DFT results

Q: What does MS2 give for cadmium tetraphosphide [P21/c, no. 14]?
A: The volume is 20 Å³ per atom.
Experiment gives CdP4 (P21/c) a volume of 20.67 Å³/atom (diffraction).

Task: estimate the vdW-DF2 result for antifluorite lithium sulfide [Fm-3m, no. 225].
Answer: volume 16 Å³ per atom
In the lab, Li2S (Fm-3m) shows a volume of 15.62 Å³/atom (diffraction).

Q: What does MS2 give for cubic scandium nitride?
A: The volume is 11 Å³ per atom.
In experiments on it, the volume is 10.94 Å³/atom (diffraction).

Task: estimate the vdW-DF2 result for cesium silver bismuth bromide double perovskite.
Answer: volume 40 Å³ per atom

Q: What does DFT (LDA) give for La3Ni [Pnma, no. 62]?
A: The volume is 27 Å³ per atom.

Task: estimate the RPBE result for B2 cesium iodide.
Answer: volume 58 Å³ per atom
When it is measured, the volume is 47.62 Å³/atom (diffraction).

Task: estimate the revPBE result for BiPS4 [Ibca].
Answer: volume 28 Å³ per atom
In experiments on it, the volume is 24.13 Å³/atom (diffraction).

Q: What does DFT-HSE06 give for Ag8SnSe6 [Pmn21] (remark: it relaxed far from the starting structure)?
A: The volume is 24 Å³ per atom.
When it is measured, the volume is 22.80 Å³/atom (diffraction).